Computed values

r²SCAN gives GaInMgTe₄ (No. 82) a ΘD (elastic) of 180.6 K. r²SCAN gives NbWAs₂P₂ (No. 8) a ρ_calc of 8.195 g/cm^3, an avg. NN distance rNN of 2.494 Å, an a-axis length of 8.945 Å, a unit-cell parameter b of 3.316 Å, a unit cell dimension c of 7.647 Å and a β (conventional cell) of 119.2 deg. CHGNet 0.3.0+D3(BJ) (machine-learned potential) predicts that HgLiBr₃ (No. 12) (under biaxial strain of +0.5% in the (001) plane) has a lowest Γ-point phonon frequency excluding acoustic modes (imaginary reported as negative) of 15.70 cm^-1. DD-RSH-CAM predicts that CaZrGeO5 (C2/c) (+0.8% biaxial strain in the (001) plane) has a calculated minimum vertical band gap of 7.385 eV. PBEsol predicts that HgMg₂P₂ (No. 156) has a calculated minimum vertical band gap of 0.385 eV. PBEsol predicts that SnPbCa₂O₆ (No. 14) has a ΔEf of -2.08 eV per atom. r2SCAN+D3(BJ) gives magnesium telluride (No. 166) (uniaxial [112̄0] strain of +2%) a calculated minimum vertical band gap of 2.761 eV. When unstrained MgTe (F-43m) is measured, the band gap is 3.5 eV (quoted in the Experimental column of Table 1). r2SCAN+D3(BJ)-ATM gives WCdCa₂O₆ (No. 146) (remark: without LO-TO splitting) a top zone-centre optical mode of 811 cm^-1.